Simulation summary

Formula, Space group, System, Method, Computed minimum direct band gap [eV], experiment
TiPBr, P3m1, -1% biaxial strain in the (0001) plane, HSE06, 1.981, -
rubidium hexafluoroplatinate(IV) (Rb2PtF6), "P-3m1, No. 164", on the lattice of K2PtF6, RPBE, 2.626, -
In2 N7 Sc5, "C2/m, No. 12", -, PBEsol, 1.230, -
Ge1 Si1, "P-3m1, No. 164", -, HSE06, 0.903, -
Cu2 Ga1 In1 O4, "P-3m1, No. 164", +4.5% shear strain between [11-20] and [1-100], optB88-vdW, 1.175, -
O6 Pb2 Sn1 Zr1, "Amm2, No. 38", -, r2SCAN, 2.759, -
monoclinic aluminum niobate, -, "+4.5% biaxial strain in the (100) plane, other dimensions held", optB86b-vdW, 3.538, -
cubic spinel zinc thioaluminate, -, -, vdW-DF-cx, 2.482, -
As3 In4 P1, "R3m, No. 160", at 4 GPa, LAK, 1.146, -
bismoclite (bismuth chloride oxide), -, -, PBE, 3.031, "smallest direct gap = 3.5 eV (298 K, optical absorption)"
GaAl3N4, P-43m, -, PBEsol, 3.262, "Al0.75Ga0.25N (alloy, wurtzite, P63mc): band gap = 5.25 eV (film, 300 K, deep-UV photoluminescence)"
cubic perovskite silver tantalate, -, +4.5% biaxial strain in the (001) plane, PBEsol, 1.871, -